{"formula": "tetragonal CaRhIr", "sg": "No. 91", "xc": "r2SCAN", "V/N [Å^3/atom]": 17.7}
{"formula": "skutterudite Co2Sn3Se3(01-12) surface", "case": "spin-paired calculation", "xc": "r2SCAN", "remark": "may be polar", "γ_surf [J m⁻²]": 0.98}
{"formula": "orthorhombic AlBS3", "sg": "No. 36", "xc": "r2SCAN", "E_form [eV atom⁻¹]": -0.82}
{"formula": "trigonal Pt2Ga3", "sg": "No. 164", "xc": "r2SCAN", "V/N [Å^3/atom]": 16.4, "lab value": "volume = 15.95 Å³/atom (diffraction)"}
{"formula": "trigonal In5SnTe6", "sg": "No. 164", "xc": "vdW-DF-cx", "D_calc [g/cm3]": 6.75, "signed distance to the hull of all other phases (positive above) [meV atom⁻¹]": 5, "total density of states (TDOS) at EF [per eV per atom]": 0.48}
{"formula": "hexagonal TiBr2", "sg": "No. 194", "xc": "HSE06+D3", "maximum on-site magnetic moment [Bohr magnetons]": 1.40, "magnetization [T]": 0.00, "lowest energy among non-FM spin configurations, referenced to FM [meV per magnetic atom]": -169}
{"formula": "triclinic Li7Nb8O24", "sg": "No. 1", "xc": "r2SCAN", "E_form [eV atom⁻¹]": -2.73}
{"formula": "orthorhombic FeTeO3", "sg": "No. 62", "case": "double counting: following, bands: pbesol, kelvin: 600, wavelength: 633", "xc": "PBEsol+DMFT at 600 K with no U on the anions, paramagnetic, at long wavelengths", "DMFT refractive index n in the long-wavelength limit": 2.35}
{"formula": "rhombohedral NaBO2", "sg": "No. 166", "xc": "HSE06", "theoretical band-gap energy [eV]": 5.97}
{"formula": "Mg2HfZr3N6", "sg": "C2", "xc": "r2SCAN", "E_form [eV atom⁻¹]": -1.72}
{"formula": "trigonal Li2MgSe2", "sg": "No. 164", "case": "start: r²SCAN", "xc": "GW (G0W0@r2SCAN)", "theoretical band-gap energy [eV]": 4.67}
{"formula": "trigonal Li2CaS2", "sg": "No. 164", "case": "temperature: 300, mass of: Ca, mass: 173.0", "xc": "Boltzmann equation in PET-MAD, on a structure that the potential relaxed and DFT didn't, with Ca's mass set to 173", "off-diagonal share of the phonon thermal conductivity at 300 K (BTE, machine-learned force field, mass of one atomic species changed) [%]": 1.67, "4ph share of the total scattering rate of heat-carrying phonons at 300 K (phonon BTE with an ML potential, mass substitution on one element) [%]": 7.4, "Λ50 at 300 K (phonon BTE, MLIP, mass of one element changed) [nm]": 77.7, "a-axis lattice thermal conductivity at 300 K (BTE, machine-learned potential, atomic mass of one element modified) [W/m·K]": 6.73, "BTE-calculated LTC along the b axis at 300 K using a machine-learned force field with one element assigned a different mass [W/m·K]": 6.73, "c-axis κL at 300 K (MLIP, phonon BTE, one element's mass modified) [W/m·K]": 5.80}
{"formula": "monoclinic Er2Mo2O7", "sg": "No. 4", "xc": "r2SCAN+U", "bulk modulus [GPa]": 159}
{"formula": "tetragonal Ge4SiO4Te2S4", "sg": "No. 82", "xc": "r2SCANh", "V/N [Å^3/atom]": 28.4}
{"formula": "orthorhombic HfTiMoO7", "sg": "No. 63", "case": "gap: G0W0", "xc": "the Bethe-Salpeter equation (on r2SCAN's bands)", "BSE-calculated electron–hole binding energy of the lowest-lying spin-singlet exciton [eV]": 0.154, "E(first non-dark singlet) − E(S1) [meV]": 154, "singlet–triplet energy gap ΔEST [meV]": 0.100}
{"formula": "Ac4Mg3Cd5Al8", "sg": "P-4m2", "xc": "r2SCAN", "D_calc [g/cm3]": 5.94, "signed distance to the hull of all other phases (positive above) [meV atom⁻¹]": 0, "cohesive energy [eV atom⁻¹]": 3.02, "total density of states (TDOS) at EF [per eV per atom]": 0.30}
{"formula": "tetragonal TlBa2O4", "sg": "No. 139", "xc": "r2SCAN", "V/N [Å^3/atom]": 17.8}
{"formula": "tetragonal Nb2Ni(101) surface", "sg": "No. 140", "case": "spin-paired calculation", "xc": "r2SCAN", "WF [eV]": 4.13}
{"formula": "orthorhombic SrCuP3", "sg": "No. 19", "xc": "r2SCAN", "D_calc [g/cm3]": 4.11, "signed distance to the hull of all other phases (positive above) [meV atom⁻¹]": 46, "cohesive energy [eV atom⁻¹]": 3.80}
{"formula": "Sr2MgTeO6", "sg": "C2/m", "xc": "r2SCAN, without spin-orbit coupling, over all directions", "electron effective mass m* [m_0]": 0.46}
{"formula": "monoclinic SrMoO4", "sg": "No. 14", "xc": "r2SCAN+U", "D_calc [g/cm3]": 4.40, "signed distance to the hull of all other phases (positive above) [meV atom⁻¹]": 55, "lab value": "SrMoO4 (scheelite, I41/a): density = 4.662 g/cm³"}
{"formula": "monoclinic Ta5Nb4Ni28", "sg": "No. 11", "xc": "r2SCAN", "E_form [eV atom⁻¹]": -0.30}
{"formula": "Sc5Sn3O", "sg": "P63/mcm", "xc": "r2SCAN+rVV10", "elastic shear modulus [GPa]": 64, "Young modulus [GPa]": 156}
{"formula": "ZrSnO3", "sg": "R3m", "xc": "r2SCAN", "V/N [Å^3/atom]": 14.7}
{"formula": "rhombohedral HfNb3V7Mo", "sg": "No. 160", "xc": "r2SCAN", "maximum on-site magnetic moment [Bohr magnetons]": 0.11, "magnetization [T]": 0.06, "Fermi-level spin polarization magnitude [%]": 13}
{"formula": "rhombohedral SnBiPSe(0001) surface", "sg": "No. 160", "xc": "r2SCAN", "γ_surf [J m⁻²]": 0.27}
{"formula": "rhombohedral Na6SrCaFe4(PO4)6", "sg": "No. 148", "xc": "r2SCAN+U", "D_calc [g/cm3]": 3.43, "signed distance to the hull of all other phases (positive above) [meV atom⁻¹]": 48}
{"formula": "cubic Nb12Ge3Sb(111) surface", "sg": "No. 202", "xc": "r2SCAN", "WF [eV]": 3.81}
{"formula": "Sr2AgCu2V3O12", "sg": "Fddd", "xc": "r2SCAN+U", "remark": "the magnetic order is undecided", "maximum on-site magnetic moment [Bohr magnetons]": 0.74, "magnetization [T]": 0.00, "lowest energy among non-FM spin configurations, referenced to FM [meV per magnetic atom]": -1}
{"formula": "cubic CoRuGa2", "sg": "No. 225", "xc": "r2SCAN", "E_form [eV atom⁻¹]": -0.27}
{"formula": "monoclinic MgZnSi2P4", "sg": "No. 7", "xc": "an optimally tuned hybrid with spin-orbit coupling", "theoretical band-gap energy [eV]": 2.42}
{"formula": "cubic Sr4Bi3", "sg": "No. 220", "xc": "r2SCAN+rVV10", "E_form [eV atom⁻¹]": -1.10}